DFT results

According to AFQMC on cohesion (with the RPA's size correction), MgZnS2 in P-4m2 has an E$_{coh}$ (AFQMC) of 3.56 eV atom⁻¹ and a relative correlation contribution to the cohesive energy of 31 %.

According to HSE06, BaCdOSe in P63mc has a calculated band-gap energy of 2.60 eV.

At the r²SCAN+U level, Mn$_{2}$P$_{4}$O$_{13}$ in P2$_{1}$/c shows a calculated lowest direct bandgap of 1.76 eV.

At the AFQMC on cohesion (with the RPA's size correction) level, Li$_{2}$CaI$_{4}$ in C2/m shows an E$_{coh}$ (AFQMC) of 3.163 eV atom⁻¹ and a relative correlation contribution to the cohesive energy of 28 %.

At the r2SCAN level, TaRhGe in Pnma shows a heat of formation of -0.59 eV atom⁻¹.

At the r2SCAN level, Na$_{13}$Pb$_{2}$ in P$\bar{1}$ shows a mean atomic volume of 32.7 A^3/atom.

According to HSE06, alpha'-strontium orthosilicate in Pnma has a calculated lowest direct bandgap of 6.24 eV.

At the r²SCAN+rVV10 level, sphene (calcium titanium silicate) in C2/c shows a total magnetic moment per atom of 0.00 μ_B/atom.

According to r2SCAN, the (101) surface of Zr4TaAl3 in I4/mcm has a surface energy per unit area of 1.99 J m⁻².

According to HSE06, Li$_{6}$O(AsO$_{4}$)Br in F$\bar{4}$3m has a calculated band-gap energy of 5.64 eV.

At the r2SCAN level, the (10$\bar{1}$3) face of K$_{3}$BrCl$_{2}$ in P$\bar{3}$m1 shows a surface energy per unit area of 0.21 J m⁻².

According to PBEsol+DMFT at 600 K with no U on the anions, paramagnetic, SrCu2O3 in Cmmm (double counting: following, bands: pbesol, kelvin: 600) has a paramagnetic DMFT band gap of 0.0 eV, a m*/m$_{band}$ (DMFT) of 1.08, a DMFT Sommerfeld coefficient per mole of formula units of 4.4 mJ/(mol K²), a maximum single-axis long-lived local moment of the paramagnetic phase from DMFT of 0.06 μ_B and a largest single-axis instantaneous local moment from dynamical mean-field theory of 0.61 μ_B.

According to HSE06, Cu$_{3}$GaS$_{4}$ in I$\bar{4}$2m has a calculated band-gap energy of 0.00 eV.

According to r²SCAN+U, Tl$_{2}$MoF$_{5}$ in Pnma has a maximum on-site magnetic moment of 1.71 μ_B, a net magnetization of 0.00 T and a FM stabilisation energy against the most favourable competing order of -20 meV per magnetic atom.

At the diffusion Monte Carlo on cohesion (with LDA's fixed nodes) level, K3Na(SO4)2 in P-3m1 shows a diffusion Monte Carlo cohesive energy of 4.28 eV atom⁻¹.

According to r²SCAN+rVV10, Na$_{2}$SnAs$_{2}$S$_{6}$ in P$\bar{3}$ has a mean atomic volume of 22.2 A^3/atom.

At the HSE06 level, IrSbTe in P213 shows a mean atomic volume of 21.9 A^3/atom.

At the r2SCAN level, the (21$\bar{3}$1) face of La$_{2}$Mn$_{3}$Cu$_{9}$Sb$_{7}$ in P$\bar{6}$ shows a surface energy per unit area of 0.72 J m⁻².

At the PBEsol+DMFT at 600 K with a fixed double counting, paramagnetic level, Fe$_{6}$Ge$_{5}$ in C2/m shows a paramagnetic DMFT band gap of 0.0 eV, a m*/m$_{band}$ (DMFT) of 2.83, a DMFT Sommerfeld coefficient per mole of formula units of 166.0 mJ/(mol K²), a largest single-axis instantaneous local moment from dynamical mean-field theory of 2.11 μ_B and a maximum single-axis long-lived local moment of the paramagnetic phase from DMFT of 1.38 μ_B.

At the HSEsol level, Ti$_{2}$VO$_{4}$ in Imma shows a heat of formation of -2.92 eV atom⁻¹.

According to r2SCAN, Eu3Ir4Ge4 in I-43m (remark: the magnetic order is undecided) has a total magnetic moment per atom of 0.00 μ_B/atom.

At the the RPA on the volume (on r²SCAN's orbitals) level, YBO3 in Cmcm shows a V$_{RPA}$ of 10.86 A^3/atom. Measurements on YBO3 (Cmcm) find a volume of 10.89 Å³/atom (diffraction).

At the r2SCAN level, Hf2SnC MAX phase in P63/mmc shows a heat of formation of -0.84 eV atom⁻¹.

At the r2SCAN level, the (101) surface of C54 TiGe2 in Fddd shows a surface energy per unit area of 1.43 J m⁻².